First-principles data

| Compound | Space group | System | Theory | Volume [Å³/atom] | experiment |
|---|---|---|---|---|---|
| RuPt | P4/mmm | - | GAM | 14.7 | - |
| Ni2ZrGe2 | I4/mmm | - | optB88-vdW | 15.2 | - |
| K2AsOF5 | I4mm | - | GGA-PBEsol | 15.7 | - |
| orthorhombic tridymite (silicon dioxide) | C222_1 | biaxially strained by -1% in the (001) plane | non-SCC DFTB (tight binding) | 13.6 | unstrained SiO2 (C2221): volume 15.08 Å³/atom (diffraction) |
| dicobalt boride (Co2B) | C2/m | - | GGA-PBEsol | 8.6 | Co2B (I4/mcm): volume 8.85 Å³/atom (diffraction) |
| bismuth selenide iodide (BiSeI) | P2_1/m | - | r2SCAN+D3(BJ) | 36.1 | BiSeI (Pnma): volume 32.34 Å³/atom (293 K, diffraction) |
| ordered Sn0.5Ge3.5C | I-4m2 | - | r²SCAN | 19.1 | - |
| bismuth tetroxide (BiO2) | C2/c | - | LDA | 13.9 | volume 13.98 Å³/atom (diffraction) |